First-principles data

At the G0W0@r2SCAN, before the exciton level, SrBe2(PO4)2 in P21/c shows a theoretical G0W0 band gap without excitonic effects of 9.35 eV.
At the PBEsol+DMFT at 600 K, paramagnetic level, rhombohedral perovskite lanthanum chromium oxide (double counting: following, kelvin: 600) shows a DMFT band gap in the paramagnetic phase of 2.4 eV, a largest long-time local moment (z component, paramagnetic DMFT) of 2.9 μB and a largest instantaneous local magnetic moment along one axis from DMFT of 3.02 μB. Experimentally, LaCrO3 (Pnma) has a band gap of 3.21 eV (powder).
According to r2SCAN+U, chromium trifluoride in No. 204 has a formation enthalpy of -3.03 eV/atom. In experiments on CrF3 (R-3c), the formation enthalpy is -1173 kJ/mol (298 K).
At the r²SCAN level, LiCuO2 (lithium copper oxide) in No. 12 (spin-unpolarized) shows a crystallographic density Dx of 4.58 g/cm³ and a cohesion energy of 4.04 eV/atom.
At the r²SCAN level, intermetallic YNi4Ga in No. 65 shows a theoretical band-gap energy of 0.00 eV.
According to r2SCAN+rVV10, LiMo3NS5 in No. 8 has a formation enthalpy of -0.98 eV/atom.
According to HSE06, chalcopyrite LISe has a mean atomic volume of 26.3 Å³/atom.
At the HSE06 level, Rb2AgVSe4 (rubidium silver vanadium selenide) in No. 70 shows a theoretical band-gap energy of 1.98 eV.
At the HSE06+D3 level, vanadium(III) fluoride in No. 167 shows a mean atomic volume of 12.4 Å³/atom. In the lab, it shows a volume of 12.95 Å³/atom (diffraction).
At the r²SCAN level, CsMgH3 in Pmmn shows a net magnetization of 0.00 μB/atom.
According to PBE, C15 GdFe2 has a crystallographic density Dx of 9.17 g/cm³, an energy relative to competing phases of -16 meV/atom, a cohesion energy of 4.57 eV/atom and a DOS at the Fermi level of 1.38 per eV per atom.
According to r2SCAN+U, lithium iron silicate in No. 121 has a crystallographic density Dx of 3.27 g/cm³ and an energy relative to competing phases of 16 meV/atom.
At the r2SCANh level, ScAlP2 in I-42d shows a theoretical band-gap energy of 2.21 eV.
According to PBE, intermetallic TaPt3 in No. 221 has a modulus of rigidity (G) of 64.8 GPa and a Young modulus of 180 GPa.
At the r2SCAN+U+rVV10 level, Ca2MnO2(OH)3 in No. 2 shows a mean atomic volume of 11.0 Å³/atom.
According to r2SCAN+U, MnO(OH)2 in C2/m has a mean atomic volume of 8.4 Å³/atom.
At the PBE level, intermetallic La3Pt4Zn4 in No. 71 shows a theoretical band-gap energy of 0.00 eV.
According to r²SCAN, W4GeSi in I422 has a formation enthalpy of 0.12 eV/atom.
At the r²SCAN level, LiNi4O8 (lithium nickel oxide) in No. 8 shows a net magnetization of 0.00 μB/atom.
At the r²SCAN level, ScTiNi2C4 (scandium titanium nickel carbide) in No. 99 shows a crystallographic density Dx of 5.51 g/cm³, an energy relative to competing phases of 158 meV/atom, a cohesion energy of 6.34 eV/atom and a DOS at the Fermi level of 0.44 per eV per atom.
At the HSE06 level, Sr2SCl2 in No. 186 shows a theoretical band-gap energy of 4.92 eV.
At the r2SCAN+U level, Li4Fe3VO8 (lithium iron vanadium oxide) in No. 35 shows a formation enthalpy of -2.08 eV/atom.
According to r2SCAN+U fit to orders, Monte Carlo, CsFeO2 (cesium iron oxide) in No. 92 (transition: Néel) has an antiferromagnetic ordering temperature T_N by total-energy mapping of 850 K.
At the r²SCAN level, Mn2Ni4AlGe (manganese nickel aluminum germanide) in No. 166 shows a mean atomic volume of 12.0 Å³/atom.